Computed values

compound  symmetry  theory  remark  highest zone-center phonon frequency [cm-1]  measured
hexagonal LiSrP  P6_3/mmc  r2SCAN+rVV10  without LO-TO splitting  414  -
hexagonal CuSeCN  P6_3mc  r²SCAN  without LO-TO splitting  2191  -
rhombohedral KTl2BiCl6  R-3  r2SCAN+rVV10  without LO-TO splitting  263  -
PbZnTe2  P3m1  r2SCAN+rVV10  without LO-TO splitting  171  -
trigonal Cs2PdC2  P-3m1  r²SCAN  without LO-TO splitting  1860  highest zone-centre phonon = 1841 cm⁻¹ (powder, Raman)
tetragonal LuAsO4  I4_1/amd  r²SCAN  without LO-TO splitting  895  highest zone-centre phonon = 905 cm⁻¹ (polarised Raman)
rhombohedral BaSi(BO3)2  R-3  HSE  without LO-TO splitting  1280  -
monoclinic RbTa(PO4)2  C2/m  r2SCAN+rVV10  without LO-TO splitting  1296  -
monoclinic Na4B2O5  C2/c  r²SCAN  without LO-TO splitting  1387  -
orthorhombic TlPbBr3  Cmcm  r2SCAN+rVV10  without LO-TO splitting  147  -
tetragonal NaZnVO4  I-4  r²SCAN  without LO-TO splitting  869  -
tetragonal Lu2AgCuTe4  P-4  r2SCAN+rVV10  without LO-TO splitting  162  -
orthorhombic LiCaAs  Pnma  r2SCAN+rVV10  without LO-TO splitting  396  -
tetragonal ZrF4  -  r²SCAN  without LO-TO splitting  631  -
orthorhombic CaBeC  Pnma  r2SCAN+rVV10  without LO-TO splitting  862  -
orthorhombic TlPbSCl  Cmc2_1  r²SCAN  without LO-TO splitting  210  -
monoclinic ZrSnS4  P2/m  r2SCAN+rVV10  without LO-TO splitting  336  -
triclinic Ge3Br4Cl2  P-1  r2SCAN+rVV10  without LO-TO splitting  253  -
orthorhombic Ba2Nb2O7  Ima2  GGA-PBEsol  without LO-TO splitting  822  -
hexagonal NaN3  P-6m2  r²SCAN  without LO-TO splitting  2204  -
orthorhombic NaLi2(BF4)3  Cmcm  r²SCAN  without LO-TO splitting  1169  -
tetragonal PbBrCl  P4/nmm  r2SCAN+rVV10  without LO-TO splitting  178  -
rhombohedral MgZrF6  R-3  r²SCAN  without LO-TO splitting  648  -
rhombohedral Pb3CdI8  R-3m  r2SCAN+rVV10  without LO-TO splitting  133  -